{"formula": "ZnCd2STe2", "sg": "I-4m2", "xc": "PBEsol", "formation energy from the elements [eV/atom]": -0.44}
{"formula": "tungsten digermanide", "sg": "I4/mmm", "case": "-0.5% [110] uniaxial strain", "xc": "PET-MAD-S 1.6 (machine-learned potential)", "remark": "without LO-TO splitting", "highest Γ-point phonon frequency [cm-1]": 265}
{"formula": "Cs2K3NaH4Br2", "sg": "Amm2", "xc": "WC", "electron effective mass m* [m_e]": 0.52}
{"formula": "Cu2ScAlSe4", "sg": "I-42m", "case": "+1.5% biaxial strain in the (001) plane, other dimensions held", "xc": "PBEsol", "frequency of the lowest Γ-point optical mode (negative values denote imaginary frequencies) [cm-1]": 53.15}
{"formula": "YHf2B6", "sg": "P6/mmm", "case": "with the lattice vectors of ScHf2B6", "xc": "HSE06", "DOS within ~0.2 eV of EF [states/eV per atom]": 0.121}
{"formula": "RuAg", "sg": "P4/mmm", "xc": "LDA", "formation energy from the elements [eV/atom]": 0.66}
{"formula": "Sn3Pb5O12", "sg": "P1", "case": "(001)-plane biaxial strain: +0.5%", "xc": "DD-r2SCANH+SOC", "computed energy band gap [eV]": 1.96}
{"formula": "antimony(III) fluoride", "sg": "Ama2", "case": "pressurized to 2 GPa", "lab value": "SbF3 (Ama2) at ambient pressure: optical gap = 4.3 eV (UV-vis-NIR absorption edge)", "xc": "DD-RSH-CAM", "remark": "doubtful: the step to a band edge, which was taken from another method's bands, may not hold here", "computed energy band gap [eV]": 7.35}
{"formula": "ScMoCr4", "sg": "F-43m", "xc": "OFR2", "formation energy from the elements [eV/atom]": 0.08}
{"formula": "Nb5Pt", "sg": "C2/m", "xc": "PBEsol", "frequency of the lowest Γ-point optical mode (negative values denote imaginary frequencies) [cm-1]": 109.5}
{"formula": "CsLiZrF6", "sg": "P312", "xc": "r2SCAN+D3(BJ)-ATM", "total (electronic + ionic) dielectric constant": 6.0}
{"formula": "Ni2CuAl2", "sg": "P3m1", "xc": "PET-OMat-S (machine-learned potential)", "frequency of the lowest Γ-point optical mode (negative values denote imaginary frequencies) [cm-1]": 133.1}
{"formula": "Y2Ga2AlN5", "sg": "R-3m", "xc": "PBEsol", "formation energy from the elements [eV/atom]": -0.91}
{"formula": "NbCoIrSi2", "sg": "I-4m2", "xc": "PBEsol", "DOS within ~0.2 eV of EF [states/eV per atom]": 0.446, "Hill shear modulus [GPa]": 98.80, "Hill-averaged Young's modulus [GPa]": 259.4, "elastic constant C11 [GPa]": 351.8, "elastic constant C12 [GPa]": 166.5, "elastic constant C13 [GPa]": 158.7}
{"formula": "Ba2ZnIn", "sg": "P4/mmm", "xc": "PBEsol", "elastic constant C13 [GPa]": 18.67, "elastic constant C33 [GPa]": 37.18, "elastic constant C44 [GPa]": 22.35, "intraband plasma frequency ωp (isotropic average) [eV]": 3.570, "intraband plasma frequency ωp (E ∥ ab) [eV]": 3.188, "intraband plasma energy for polarisation parallel to the c axis [eV]": 4.232}
{"formula": "W2ZnO4", "sg": "Fd-3m", "xc": "HISS", "DOS within ~0.4 eV of EF [states/eV per atom]": 0.274}
{"formula": "Hg4ZnS2Te3", "sg": "R3m", "xc": "Stillinger-Weber (force field)", "remark": "without LO-TO splitting", "highest Γ-point phonon frequency [cm-1]": 330}
{"formula": "BaS2O6", "sg": "R3", "case": "with the lattice vectors of CaS2O6", "xc": "r2SCAN+D3(BJ)", "computed energy band gap [eV]": 6.33}
{"formula": "AgAuN4Te2", "sg": "P-1", "xc": "HSE06+D3", "computed energy band gap [eV]": 0.68}
{"formula": "Ta2NbC2Si", "sg": "I4mm", "xc": "PET-MAD-S 1.6 (machine-learned potential)", "incompressibility [GPa]": 209}
{"formula": "CdHg5S2Se4", "sg": "P1", "case": "(001)-plane biaxial strain: +0.5%", "xc": "r2SCAN", "lattice parameter a [angstrom]": 7.487, "b lattice parameter [angstrom]": 7.491, "cell parameter along the c axis [angstrom]": 7.439, "ρ [g/cm³]": 7.303, "mean nearest-neighbour distance [angstrom]": 2.603, "smallest first-neighbour distance of selenium [angstrom]": 2.665}
{"formula": "MnCo", "sg": "Pmmn", "case": "with the lattice vectors of MnIr", "xc": "PBEsol+DMFT", "computed energy band gap [eV]": 0.00}
{"formula": "half-Heusler HfIrBi", "sg": "F-43m", "xc": "sX-LDA", "computed energy band gap [eV]": 0.00}
{"formula": "cesium silver bismuth chloride double perovskite", "sg": "Fm-3m", "lab value": "band gap = 2.77 eV (double perovskite)", "xc": "HSE06", "computed energy band gap [eV]": 2.82}
{"formula": "HfTi2N", "sg": "Cmmm", "xc": "PET-OMat-S (machine-learned potential)", "formation energy from the elements [eV/atom]": -1.03}
{"formula": "ZrMoN", "sg": "P4/nmm", "case": "-1% [110] uniaxial strain", "xc": "r2SCAN", "volume per atom [Å³ per atom]": 13.4}
{"formula": "CaAg5", "sg": "F-43m", "xc": "WC", "DOS within ~0.2 eV of EF [states/eV per atom]": 0.422}
{"formula": "AuAgIn2", "sg": "Pm", "xc": "r2SCAN", "volume per atom [Å³ per atom]": 21.0}
{"formula": "LiCuSc2Se4", "sg": "I-42m", "xc": "r2SCAN+D3(BJ)-ATM", "remark": "without LO-TO splitting", "highest Γ-point phonon frequency [cm-1]": 331}
{"formula": "Ti3Nb3W2Al4", "sg": "I4/mmm", "xc": "HSE12s", "computed energy band gap [eV]": 0.00}
{"formula": "Ni3In2Au", "sg": "P6/mmm", "xc": "r2SCAN", "phonon-limited in-plane resistivity ρab at 300 K [μΩ-cm]": 15.73, "phonon contribution to the c-axis resistivity at 300 K [μΩ-cm]": 9.923, "λe-ph": 0.319, "mean free path of electrons at 300 K [nm]": 8.528}
{"formula": "BaAu3Ag2", "sg": "P6/mmm", "xc": "HSE06", "incompressibility [GPa]": 73}